Pd2Si (P63/mmc), at 1.5 GPa; r²SCAN; lattice constant a 4.157 angstrom; lattice parameter c 5.626 angstrom; theoretical density 9.501 g/cm3; mean nearest-neighbor separation 2.527 angstrom; shortest Pd–neighbor distance in the first coordination shell 2.400 angstrom; maximum first-shell bond length around palladium 2.813 angstrom [expt.: Pd2Si (Fe2P type, P-62m) at ambient pressure: density = 9.589 g/cm³ (X-ray density)]
LiHS (Pmc21); GGA-PBE; lattice constant a 6.165 angstrom; cell parameter along the b axis 3.940 angstrom; lattice parameter c 7.878 angstrom; theoretical density 1.389 g/cm3; mean nearest-neighbor separation 1.733 angstrom [expt.: a = 6.149, b = 3.938, c = 7.834 Å (diffraction, on the paper's own axes); LiHS (P42/mmc): density = 1.38 g/cm³]
Bi<sub>4</sub>N<sub>3</sub>F<sub>3</sub> (No. 12); GGA-PBEsol; lattice constant a 12.47 angstrom; cell parameter along the b axis 3.640 angstrom; lattice parameter c 9.074 angstrom; theoretical density 9.313 g/cm3; mean nearest-neighbor separation 2.316 angstrom; angle β between the conventional lattice vectors a and c 125.9 degrees
ordered Cd<sub>0.5</sub>Zn<sub>0.5</sub>S (No. 156), (0001) in-plane biaxial strain of +1.5%; GGA-PBE; lattice constant a 4.068 angstrom; lattice parameter c 13.12 angstrom; theoretical density 4.271 g/cm3; mean nearest-neighbor separation 2.436 angstrom; shortest S–neighbor distance in the first coordination shell 2.354 angstrom; maximum first-shell bond length around sulfur 2.563 angstrom
Co2SnO5 (C2/c); PBE+U; lattice constant a 10.12 angstrom; cell parameter along the b axis 5.273 angstrom; lattice parameter c 7.256 angstrom; angle β between the conventional lattice vectors a and c 111.8 degrees
ordered Si<sub>0.5</sub>Ge<sub>2.5</sub>N<sub>4</sub> (No. 82), (001) in-plane biaxial strain of +1.5%; GGA-PBEsol; lattice constant a 6.899 angstrom; lattice parameter c 6.627 angstrom; theoretical density 5.299 g/cm3; mean nearest-neighbor separation 1.820 angstrom; shortest Ge–neighbor distance in the first coordination shell 1.847 angstrom; maximum first-shell bond length around germanium 1.883 angstrom
In4BrClI2 (Cm), at 1 GPa; GGA-PBEsol; lattice constant a 15.08 angstrom; cell parameter along the b axis 4.477 angstrom; lattice parameter c 9.034 angstrom; theoretical density 5.596 g/cm3; mean nearest-neighbor separation 3.043 angstrom; shortest In–neighbor distance in the first coordination shell 2.915 angstrom
NaLiTaNbO<sub>6</sub> (No. 146), uniaxial [0001] strain of +3.6%; GGA-PBE; lattice constant a 5.319 angstrom; lattice parameter c 15.84 angstrom; theoretical density 5.133 g/cm3; mean nearest-neighbor separation 1.972 angstrom; shortest O–neighbor distance in the first coordination shell 1.890 angstrom; maximum first-shell bond length around oxygen 2.165 angstrom